compound  symmetry  case  functional  remark  result  observed
rhombohedral NbSiC2  No. 160  -  PET-OMAD-S (machine-learned potential)  -  lowest ω_opt(Γ) (< 0 if imaginary) 143.6 cm-1  -
HfZrN2  P-6m2  under -1.2% of biaxial strain in the (0001) plane  r2SCAN  -  density of states within about 0.4 eV of the Fermi energy 0.245 states/eV per atom  -
NaO3Br  P213  (001) surface, 10.0 Å film  PBEsol  -  calculated Eg^dir 4.359 eV  -
tetragonal ditantalum carbide (Ta2C)  No. 140  -  MACE-MPA-0 (machine-learned potential)  -  volume per atom 13.0 Å³ per atom  Ta2C (P-3m1): volume = 13.77 Å³/atom (293 K, diffraction)
2H-copper aluminum dioxide  -  -  WC  -  calculated Eg^dir 2.615 eV  -
NiCu  -  (001)-oriented film, ≈8-Å-thick layer, film plane {311} in the underlying cubic frame  LDA  -  density of states within about 0.2 eV of the Fermi energy 1.228 states/eV per atom  -
monoclinic Pt2SSe3  No. 10  two-dimensional crystal, 1 monolayer  r²SCAN+rVV10  -  calculated Eg^dir 0.885 eV  -
tantalum(IV) carbide (TaC)  -  (001)-oriented film, ~11 Å thick, outermost Ta replaced by Zr  PBEsol  -  density of states within about 0.2 eV of the Fermi energy 0.334 states/eV per atom  -
rhombohedral CdZnO2  No. 160  (11-20) surface plane, 6.6 Å thick  PBEsol  -  calculated Eg^dir 0.903 eV  -
GaAlO3  -  (100)-oriented film, slab thickness of about 12 Å, surface indexed in the ordered cell  BLYP  -  IP 6.65 eV  -
In2TeSe  R3m  sheet, 3 layers  PBEsol+D3(BJ)  doubtful  conduction band minimum below the vacuum level 4.27 eV  -
Na2Li2B2O5  P1  -  PBE  doubtful  direction-averaged hole mass mh (harmonic mean) 3.578 m₀  -
trigonal Zn2STe  No. 156  (11-20) surface plane, 8.1 Å thick  revPBE  -  surface energy 0.12 J/m²  -
rhombohedral Si2CSn  No. 160  neutral Sn monovacancy, supercell size: 28 atoms  HSE06  doubtful: the moment doesn't fit the electron count, so bands are partly filled on this k-mesh  calculated largest spacing between adjacent energy levels near the Fermi level 0.268 eV; calculated electronic gap between occupied and empty levels 0.000 eV; net magnetic moment of the simulation cell (spin only) 2.995 μB; largest local spin magnetic moment μ_spin 0.365 μB  -
1T-iron dichloride  -  two-dimensional crystal, N = 4 layers  PW91  -  calculated energy gap 0.00 eV  -
trigonal tellurium  -  (10-11) surface plane, 9.5 Å thick  PBEsol+SOC  -  IP 4.49 eV  Te (P3121): ionisation energy = 4.9 eV (sum of gap and electron affinity)